How well do first-principles methods describe delta-ZnAu2(CN)4 (C2/c)?

Volume: experiment: 18.57 Å³/atom (293 K, diffraction) | calculated: r2SCAN meta-GGA 18.81 Å³/atom